Crystal & Space group & Case & Functional & Remark & Result & experiment \\
\hline
orthorhombic Ca3Ag2Zn & Cmmm, No. 65 & - & PET-MAD-S 1.6 (machine-learned potential) & - & mean atomic volume 25 Å^3/atom & - \\
orthorhombic NiInSn & Ima2, No. 46 & - & r²SCAN+rVV10 & - & mean atomic volume 18 Å^3/atom & - \\
monoclinic KMgAuSe2 & P2/c, No. 13 & - & r²SCAN & - & formation energy -1.1 eV atom⁻¹ & - \\
orthorhombic Hf3Rh6Zn2Ga & Immm, No. 71 & pressure: 15 GPa & r²SCAN & - & DOS within ~0.4 eV of EF 0.394 states/eV per atom & - \\
BAl3Sb4 & R3m & at 1.5 GPa & PBEsol & - & DOS within ~0.2 eV of EF 0.034 states/eV per atom & - \\
monoclinic InGaAl4P2Sb4 & Cm, No. 8 & - & r²SCAN & - & calculated E_gap 1.0 eV & - \\
monoclinic Ir2Rh2Cu & Cm, No. 8 & - & r²SCAN+D3(BJ) & - & mean atomic volume 13 Å^3/atom & - \\
tetragonal VAgZn2 & P4/mmm, No. 123 & cell parameters taken from VAgAl2 & PBEsol & - & electron-phonon resistivity at 300 K 25 μΩ cm & - \\
tetragonal ZrO2 & - & - & rigid-ion Morse (force field) & doubtful & mean atomic volume 11 Å^3/atom & volume 11.16 Å³/atom (diffraction) \\
trigonal In3AsSb2 & P3m1, No. 156 & - & PET-MAD-S 1.6 (machine-learned potential) & without LO-TO splitting & ω_max(Γ) 207 cm^-1 & - \\
monoclinic Ag2CdSiSe3Te & Cm, No. 8 & +3% (100) biaxial strain, out-of-plane dimension fixed & HSE06 & - & wavenumber of the lowest-lying optical phonon at the Brillouin zone centre (negative if imaginary) 32.58 cm^-1 & - \\
rhombohedral YCuSTe & R-3m, No. 166 & - & BEEF-vdW & - & harmonic mean of the directional hole effective masses 0.603 m_e & - \\
tetragonal CaTiPt2Ge & I-4m2, No. 119 & - & revTPSS & - & formation energy -0.8 eV atom⁻¹ & - \\
tetragonal CuInGeS4 & I-4, No. 82 & - & r²SCAN & - & unit-cell edge length a 5.574 Å; cell parameter along the c axis 10.09 Å; density 4.017 g/cc; avg. NN distance rNN 2.279 Å; shortest bond length from S to its first coordination sphere 2.233 Å; largest S–ligand distance in the first coordination shell 2.488 Å & CuInGeS4 (tetragonal): density 4.02 g/cm³ (directly measured density) \\
monoclinic WGeSi & C2/m, No. 12 & - & PBEsol & without LO-TO splitting & ω_max(Γ) 392 cm^-1 & - \\
tetragonal HfTi3C2N2 & I4/mmm, No. 139 & - & PBEsol & - & DOS within ~0.2 eV of EF 0.316 states/eV per atom; arithmetic mean of the Voigt and Reuss shear moduli 202.0 GPa; VRH Young's modulus 486.4 GPa; elastic constant C11 565.5 GPa; elastic constant C12 118.6 GPa; elastic constant C13 120.2 GPa & - \\
tetragonal LaPdSi & I41md, No. 109 & +2.25% strain along [110], no Poisson relaxation & PET-OMat-S (machine-learned potential) & - & wavenumber of the lowest-lying optical phonon at the Brillouin zone centre (negative if imaginary) 62.40 cm^-1 & - \\
monoclinic ordered Si0.1Ge0.9 & Cm, No. 8 & - & r²SCAN+rVV10 & - & harmonic mean of the directional hole effective masses 0.083 m_e & - \\
orthorhombic Cu9Sn2Rh & Immm, No. 71 & - & LDA & - & DOS within ~0.4 eV of EF 0.439 states/eV per atom & - \\
monoclinic PbB2Se3S & C2, No. 5 & - & HSE06 & doubtful: it includes the strain energy of another functional's geometry & E_mix (ref. PbB2Se4 and PbB2S4, both I422) 2.996 meV per atom & - \\
cubic FeIr7 & Fm-3m, No. 225 & pressure: 10 GPa & HSE06 & not the ground state & wavenumber of the lowest-lying optical phonon at the Brillouin zone centre (negative if imaginary) 104.9 cm^-1 & - \\
Ta4Pt & Fmmm & - & MACE-MPA-0 (machine-learned potential) & - & maximum zone-centre phonon frequency ω_max of the modelled cell 150.6 cm^-1 & - \\
rhombohedral KHCl2 & R-3m, No. 166 & - & RPA@r²SCAN & - & formation energy -1.3 eV atom⁻¹ & - \\
monoclinic Ba3SrAg4Te6 & Cm, No. 8 & - & PET-OMAD-S (machine-learned potential) & - & bulk modulus B 37 GPa & - \\